crystal & space group & system & functional & remark & result & experimental value \\
\hline
In6Se3TeS2 & Cm & - & PET-OMat-S+D3(BJ) (machine-learned potential) & - & formation energy from the elements -0.5 eV/atom & - \\
HfZrN2 & P-6m2 & - & PET-OMAD-S (machine-learned potential) & without LO-TO splitting & maximum zone-center phonon frequency (no LO-TO splitting) 636 cm-1 & - \\
Ir3Hf & Pm-3m & copper on the iridium site (Cu_Ir), 1 in 24 & DFT-PBE & - & a-axis lattice constant 3.961 Å; average of the 12 shortest interatomic distances from the doping site 2.798 Å; change in average atomic volume -0.270 % & - \\
GaAlIn4P4As2 & P2 & silicon on the arsenic site (Si_As), 1 in 4 & DFT-PBEsol & - & a-axis lattice constant 5.743 Å; lattice parameter b 5.746 Å; length of lattice vector c 9.298 Å; average of the 4 shortest interatomic distances from the doping site 2.558 Å; change in average atomic volume -0.334 % & - \\
AlInAsSb & Pm & - & DFT (r2SCAN) & - & Voigt–Reuss–Hill shear modulus 30.22 GPa; polycrystalline Young's modulus (Hill) 76.83 GPa; polycrystalline Poisson's ratio ν (Hill average) 0.271; H_V (empirical estimate) 4.563 GPa; polycrystalline longitudinal sound velocity 4.441 km s⁻¹; transverse sound velocity v_t of the polycrystalline aggregate 2.488 km s⁻¹ & - \\
Zn2MgSe3 & P3m1 & boron dopant on a zinc site (site 2 of 2), 1 of 8 replaced & DFT (r2SCAN) & - & a-axis lattice constant 4.050 Å; length of lattice vector c 9.816 Å; average of the 4 shortest interatomic distances from the doping site 2.166 Å; change in average atomic volume -2.667 % & - \\
Sc2BC2 & I4/mmm & neutral missing scandium atom (v_Sc), 25-atom cell & DFT (r2SCAN) & - & average outward displacement of the defect's nearest neighbors 0.146 Å; largest displacement magnitude among host-lattice atoms 0.284 Å & - \\
Zn2STe & R3m & (11-20) surface plane, 8.1 Å film & DFT-PBEsol & - & computed smallest valence-to-conduction band gap at the same k-point 1.865 eV & - \\
NiPS3 & C2/m & neutral sulfur-on-nickel antisite (S_Ni), 30-atom cell & DFT (LDA) & doubtful: the moment doesn't fit the electron count, so bands are partly filled on this k-mesh & net magnetic moment of the simulation cell (spin only) 1.65 μ_B; max. atomic spin moment m_s 0.919 μ_B & - \\
PtAuSn6Ge2 & P1 & - & DFT-PBEsol & - & volume 23 Å^3/atom & - \\
Zn3MgO4 & P3m1 & (11-20) surface plane, 6.5 Å film & DFT (r2SCAN) & - & computed smallest valence-to-conduction band gap at the same k-point 2.252 eV & Zn3MgO4 (alloy, P63mc): band gap = 3.83 eV (film, optical absorption) \\
LiPd & - & (11-20) film, about 10 Å thick & DFT (r2SCAN) & doubtful & density of states N(E) averaged over approximately E_F ± 0.2 eV 0.348 states/eV per atom & - \\
SiO2 & Ima2 & - & DFT-PBEsol & - & a-axis lattice constant 9.872 Å; lattice parameter b 8.576 Å; length of lattice vector c 5.121 Å & - \\
L12 AgAu3 & Pm-3m & Pd substituting for Ag, 1 in 8 & DFT-PBEsol & - & density of states N(E) averaged over approximately E_F ± 0.4 eV 0.291 states/eV per atom & - \\
SnGeSSe3 & - & sheet & DFT-PBEsol & doubtful & ionization energy 5.8 eV & - \\
Ti3Sr4O10 & I4/mmm & nitrogen on the oxygen site (N_O) (site 1 of 4), 10% N & revTPSS & doubtful & net magnetic moment of the simulation cell (spin only) 0.920 μ_B; max. atomic spin moment m_s 0.437 μ_B & - \\
L1₁-ordered CuPt & - & - & DFT (LDA) & - & density of states N(E) averaged over approximately E_F ± 0.2 eV 0.430 states/eV per atom; Fermi velocity averaged over the Fermi surface 7.422 10⁵ m/s & - \\
Ga3TeS2 & - & 2D slab & DFT (LDA) & - & conduction band minimum below the vacuum level 4.1 eV & - \\
Al4GaAs5 & Imm2 & - & MACE-MPA-0 (machine-learned potential) & - & formation energy from the elements -0.5 eV/atom & - \\
Ga4In3Al5As12 & P1 & - & DFT (r2SCAN) & - & effective mass of electrons 0.08 m_e & - \\
hexagonal In2ZnS4 & P63mc & copper on the zinc site (Cu_Zn), 1 in 6 & PBE+D3(BJ) & - & computed electronic gap between occupied and empty levels 0.000 eV & - \\
Cd8Se7Te & P1 & neutral missing cadmium atom (v_Cd) (site 3 of 8), 32-atom cell, from the pure elements & PET-OMat-S (machine-learned potential) & - & ΔE_f 2.8 eV & - \\
TiHfO4 & P2/c & (0 0 1) surface plane, 10.1 Å film & hybrid DFT (HSE06) & - & computed E_gap 3.8 eV & TiHfO4 (orthorhombic, Pbcn): optical gap = 3.42 eV (film, as deposited, indirect allowed transition, XPS Hf:Ti 0.48:0.52, optical absorption) \\
Ga2SeS & P63mc & 2D slab, 2 layers & HSE06@PBE & doubtful & ionization energy 6.4 eV & - \\